## In3Ti5 in Cmmm, no. 65
optB88-vdW results
theoretical band gap Eg: 0.0 eV

## Ti2SiBiTe2 in P-4m2, no. 115
rVV10 results
second-order elastic constant C33: 141.1 GPa
second-order elastic constant C44: 30.30 GPa
ν (Hill average): 0.301

## NiPdPt6Ge4 in Pm
PBEsol results
formation energy from the elements: -0.4 eV per atom

## Al4Hf2Y in I4/mmm, no. 139
SOGGA results
formation energy from the elements: -0.4 eV per atom

## OsAlO4 in P21/c
PBEsol results
remark: doubtful
formation energy from the elements: -1.9 eV per atom

## IrW in Cmmm, no. 65
PBEsol results
volume: 15 Å3/atom
experiment: IrW (Pmma): volume = 14.78 Å³/atom (diffraction)

## GaFeMnV in P-43m, no. 215
TPSS results
remark: doubtful: the result may owe much to the strain of another method's geometry
density of states within about 0.4 eV of the Fermi energy: 0.816 states/eV per atom
spin polarisation near the Fermi level: -51.16 %
largest local magnetic moment (spin contribution): 2.443 Bohr magnetons

## VRb3SeTe3 in R3m, no. 160
PBEsol results
remark: doubtful
direction-averaged optical dielectric constant: 5.933
polarization-averaged long-wavelength refractive index: 2.436

## Cu4CdHgBr8 in Amm2
PBEsol results
K0: 20 GPa

## MgZn4S3Se2 in I-4m2
PET-MAD-S 1.6 (machine-learned potential) results
remark: without LO-TO splitting
highest-frequency Γ mode without LO–TO splitting: 362 cm^-1

## Ni9Y2Mg in R3m, no. 160, (10-10) plane strained biaxially by +1.5%
PBEsol results
volume: 14 Å3/atom

## CoIrV6 in I4/mmm, no. 139
PET-OMat-S (machine-learned potential) results
volume: 13 Å3/atom

## Mn3BeTe4 in P-4m2, no. 115, [110] axis strained uniaxially by +0.75%
HSE06 results
magnetic moment: 0.0 μB/atom

## Bi2Si2O7 in Fd-3m, no. 227
MACE-MPA-0 (machine-learned potential) results
volume: 11 Å3/atom

## InPd2Sr in Pmmn, no. 59
WC results
remark: doubtful: it includes the strain energy of another functional's geometry
formation energy from the elements: -0.6 eV per atom

## Ti6FeGa2 in P-62m
r2SCAN results
mass density: 5.634 g/cm³
average nearest-neighbor distance: 2.579 Å
a-axis length: 7.326 Å
unit cell dimension c: 3.060 Å
⟨dNN⟩ (Fe site, 6-fold coordination): 2.393 Å

## Mo3TiSSe7 in Cm, no. 8, external pressure of 4 GPa
r2SCAN+D3(BJ) results
maximum distance from Se to its first-shell neighbors: 2.588 Å
change in cell volume: -6.784 %

## Ni3CoMgO8 in R-3m, no. 166, (11-20) plane strained biaxially by +1.5%
HSE06 results
remark: doubtful: the cells may differ in a second way, such as a distortion that only some of them made, so their differences needn't come from the stated change
density of states within about 0.4 eV of the Fermi energy: 0.381 states/eV per atom
ΔE vs. the undeformed cell: 2.594 meV per atom

## Bi2ZnK2Cs2 in R-3m, no. 166
HSE06 results
volume: 51 Å3/atom

## Sn2HgMgSb4 in I-4, no. 82
r2SCAN results
volume: 35 Å3/atom

## HfS2 in P-6m2, no. 187
r2SCAN+D3(BJ) results
median photon energy of the optical transitions: 5.574 eV

## CdMgLi2As2 in P-4m2, no. 115
PBEsol results
formation energy from the elements: -0.6 eV per atom

## AlCu4 in P2_13, no. 198, (110) plane strained biaxially by -1%
r2SCAN results
mass density: 7.733 g/cm³
average nearest-neighbor distance: 2.434 Å
minimum first-shell distance around Al: 2.343 Å
maximum distance from Al to its first-shell neighbors: 2.677 Å
strain perpendicular to the (110) plane: 0.926 %

## VMo3S7Se in P3m1
r2SCAN results
density of states within about 0.4 eV of the Fermi energy: 0.104 states/eV per atom
spin polarisation near the Fermi level: -45.62 %
largest local magnetic moment (spin contribution): 0.955 Bohr magnetons

## Sc5P4S in I4/mmm, no. 139, external pressure of 6 GPa
r2SCAN results
theoretical band gap Eg: 0.0 eV

## MnFeCoPt in I-4m2, on the lattice of MnFeCoNi
SevenNet-l3i5 (machine-learned potential) results
second-order elastic constant C44: 161.6 GPa
ν (Hill average): 0.374
longitudinal wave speed cL in a polycrystal: 6.334 km/s
polycrystalline transverse sound velocity: 2.837 km/s
θD^el: 425.8 K

## Pb2Li2STeF2 in P4mm
B3LYP results
threshold energy for strong absorption (10 per micrometer): 3.827 eV
optical reflectance for 589 nm light: 19.71 %
refractive index at a wavelength of 589 nm: 2.597
k at 589 nm: 0.000
refractive index at a wavelength of 193 nm: 1.861
k at 193 nm: 2.055

## PbCo2Fe in Fm-3m, no. 225, in the unit cell of FeCo2Ga
HSE06 results
second-order elastic constant C44: 151.7 GPa
largest local magnetic moment (spin contribution): 3.297 Bohr magnetons
ν (Hill average): 0.342
longitudinal wave speed cL in a polycrystal: 5.955 km/s
polycrystalline transverse sound velocity: 2.915 km/s
θD^el: 426.0 K

## Al3Hg2IrHf3 in P-62m, no. 189, external pressure of 12 GPa
r2SCAN results
density of states within about 0.2 eV of the Fermi energy: 0.292 states/eV per atom

## In4Pt3Pd in Im-3m, no. 229, [110] axis strained uniaxially by -0.75%
r2SCAN results
mass density: 13.58 g/cm³
average nearest-neighbor distance: 2.832 Å
minimum first-shell distance around In: 2.832 Å
maximum distance from In to its first-shell neighbors: 2.844 Å
mean lateral strain ε_lat: 0.304 %

## BaZrHf2O7 in C2, on the lattice of BaZrTi2O7
HSE06 results
remark: doubtful
hole effective mass mh* harmonically averaged over directions: 2.253 m_e

## InScSe2 in R-3m, no. 166
r2SCAN results
second-order elastic constant C13: 27.09 GPa
second-order elastic constant C33: 84.67 GPa
second-order elastic constant C44: 25.38 GPa
ν (Hill average): 0.255
longitudinal wave speed cL in a polycrystal: 3.964 km/s
polycrystalline transverse sound velocity: 2.273 km/s